Computed values

Q: What does r²SCAN give for ordered HgSe0.125Te0.875 (space group Pmm2)?
A: The unit-cell parameter a is 4.623 angstrom, the lattice parameter b is 9.253 angstrom, the c-axis lattice parameter is 13.02 angstrom, the mass density is 7.681 g/cm^3 and the mean nearest-neighbour distance is 2.807 angstrom.

Q: What does GGA-PBEsol give for Ca2IrPtO6 (space group P-3m1)?
A: The E_f is -1.5 eV per atom.

Experiment gives Sb2Se2Te (R3m) at ambient pressure a volume of 28.79 Å³/atom (diffraction).
Q: What does HSE06+D3 give for Sb2Se2Te (space group R-3m) (external pressure of 1 GPa)?
A: The atomic volume is 28 A^3/atom.

Q: What does LDA give for Ba2TlPCl2 (space group P-6m2) (-2.25% uniaxial strain along [1-100])?
A: The lowest optical-branch frequency at the BZ center (negative for an imaginary mode) is 31.38 cm^-1.